DFT results

crystal  symmetry  system  lab value  functional  result
NaMgVO4  Cmcm  -  -  DFT (PBEsol)  lattice constant a 5.596 Å; lattice constant b 8.802 Å; unit-cell parameter c 6.751 Å; density ρ 3.241 g cm⁻³; mean nearest-neighbour distance 1.825 Å; shortest V nearest-neighbour distance 1.681 Å
Mn2Sb2Te5  P-3m1  +1.5% uniaxial strain along [11-20]  -  PBE+D3(BJ)  lattice constant a 4.146 Å; unit-cell parameter c 16.60 Å; density ρ 6.605 g cm⁻³; mean nearest-neighbour distance 2.898 Å; shortest Te nearest-neighbour distance 2.837 Å; maximum first-shell Te–neighbour separation r_max 3.172 Å
Li2MnSi2O6  C2/c  -  -  PBE+U  lattice constant a 5.889 Å; lattice constant b 9.943 Å; unit-cell parameter c 9.336 Å; lattice angle β of the conventional cell 90.70 °
Cd6S5Te  P3m1  -  -  DFT (PBEsol)  lattice constant a 4.194 Å; unit-cell parameter c 20.65 Å; density ρ 5.079 g cm⁻³; mean nearest-neighbour distance 2.545 Å; shortest Cd nearest-neighbour distance 2.499 Å; maximum first-shell Cd–neighbour separation r_max 2.813 Å
GaAl2PAs2  I-4m2  +2% biaxial strain in the (001) plane  -  DFT (PBE)  lattice constant a 4.088 Å; unit-cell parameter c 16.61 Å; density ρ 3.645 g cm⁻³; mean nearest-neighbour distance 2.457 Å; shortest Ga nearest-neighbour distance 2.495 Å; maximum first-shell Ga–neighbour separation r_max 2.495 Å
orthorhombic GeS  Pnma  -  a = 10.44, b = 3.65, c = 4.3 Å (diffraction, on the paper's own axes), density = 4.2 g/cm³ (orthorhombic, B16 type)  rev-vdW-DF2  lattice constant a 10.56 Å; lattice constant b 3.685 Å; unit-cell parameter c 4.278 Å; density ρ 4.175 g cm⁻³; mean nearest-neighbour distance 2.461 Å; shortest distance between germanium and a neighbouring atom 2.461 Å
Te-I  -  +1.2% uniaxial strain along [0001]  unstrained Te (hexagonal (trigonal symmetry), P3121): density = 6.24 g/cm³ (298 K); unstrained Te (hexagonal, P3121): a = 4.457, c = 5.927 Å  PBE+D3(BJ)  lattice constant a 4.290 Å; unit-cell parameter c 6.045 Å; density ρ 6.599 g cm⁻³; mean nearest-neighbour distance 2.918 Å; shortest Te nearest-neighbour distance 2.918 Å; maximum first-shell Te–neighbour separation r_max 2.918 Å
InGa5As6  P31m  -  -  DFT (PBEsol)  lattice constant a 6.997 Å; unit-cell parameter c 6.656 Å; density ρ 5.372 g cm⁻³; mean nearest-neighbour distance 2.463 Å
LiV6O15  Cm  -  -  PBE+U  lattice constant a 15.89 Å; lattice constant b 3.667 Å; unit-cell parameter c 10.30 Å; lattice angle β of the conventional cell 109.8 °
Cu2InAlO4  Imm2  -0.5% biaxial strain in the (100) plane  -  DFT (PBE)  lattice constant a 3.114 Å; lattice constant b 22.90 Å; unit-cell parameter c 5.455 Å; density ρ 5.684 g cm⁻³; mean nearest-neighbour distance 1.903 Å; shortest Al nearest-neighbour distance 1.908 Å
NbSnSe2Te2  P-6m2  at 3 GPa  -  PBE+D3(BJ)  lattice constant a 3.661 Å; unit-cell parameter c 12.21 Å; density ρ 7.320 g cm⁻³; mean nearest-neighbour distance 2.759 Å; average Sn-site bond length (6 nearest neighbors) 2.746 Å
trirutile-type MgTa2O6  -  +3.6% uniaxial strain along [001]  unstrained MgTa2O6 (P42/mnm): a = 4.719, c = 9.2 Å (diffraction)  DFT (PBEsol)  lattice constant a 4.679 Å; unit-cell parameter c 9.511 Å; density ρ 7.690 g cm⁻³; mean nearest-neighbour distance 1.995 Å; shortest Ta nearest-neighbour distance 1.978 Å; maximum first-shell Ta–neighbour separation r_max 2.015 Å